Al$_4$SbAs$_3$ (P$\bar{4}$3m, No. 215); PET-OMat-S+D3(BJ) (machine-learned potential); longitudinal speed of sound in a polycrystal 5.415 km/s; transverse speed of sound in a polycrystal 2.998 km/s; elastic Debye temperature 343.3 K
Al$_2$Cs$_2$As$_2$S (C2/m, No. 12), at 6 GPa; rMS-RPBEl; volume 26.4 Å³/atom
InScN$_2$ (R$\bar{3}$m, No. 166); PBEsol; elastic Debye temperature 594.7 K
SiGe (Amm2, No. 38), +3% shear strain between [100] and [001]; PET-MAD-S 1.6 (machine-learned potential) (remark: without LO-TO splitting); top optical phonon 479 cm-1; vs experiment: Si0.5Ge0.5 (diamond-type random alloy, Fd-3m): highest zone-centre phonon = 490 cm⁻¹ (film, 300 K, Raman scattering)
Cu$_2$Ba (P6/mmm, No. 191), on the lattice of BaAu2; HSE06; density of states within about 0.2 eV of the Fermi level 0.325 states/eV per atom; mean Fermi velocity 5.946 10⁵ m/s
VMoC (P2$_1$/m, No. 11); r²SCAN+SOC; energy of formation -0.38 eV/atom
HfY$_3$Mg$_2$ (P4/mmm, No. 123); optB86b-vdW; theoretical band gap 0.00 eV
Ag$_2$CaSiSe$_2$S$_2$ (C2, No. 5); TM; energy of formation -0.76 eV/atom
magnesium orthogermanate (Fddd, No. 70); r2SCAN; density 3.957 g/cm³; mean distance to the nearest neighbour 1.823 Å; lattice constant a 5.995 Å; lattice constant b 9.601 Å; lattice constant c 10.80 Å; mean distance from the Mg site to its 6 nearest neighbours 2.175 Å; vs experiment: Mg2GeO4 (olivine, Pnma): density = 4.04 g/cm³
CuNi$_2$Mg$_3$ (Cmmm, No. 65); PET-OMat-S (machine-learned potential); energy of formation -0.13 eV/atom
GaIn$_4$As$_3$Bi$_2$ (R3m, No. 160), on the lattice of GaIn4As3Sb2; HSEsol; theoretical band gap 0.00 eV
Au$_3$PtMg$_4$Sb$_4$ (P$\bar{4}$3m, No. 215); PET-OMAD-S (machine-learned potential); energy of formation -0.52 eV/atom
Li2Ag2TiSe4 (C222); PBEsol+DMFT; largest lasting moment of a d shell in the paramagnet 0.000 μB; largest instantaneous moment of a d shell 1.517 μB
nickel digermanide (I4/mcm, No. 140); PBEsol; theoretical band gap 0.00 eV
tungsten mononitride (Pnma, No. 62); PBEsol; theoretical band gap 0.00 eV
gold(I) iodide (C2/m, No. 12); LDA; lowest optical phonon at the zone centre (negative if imaginary) 14.57 cm⁻¹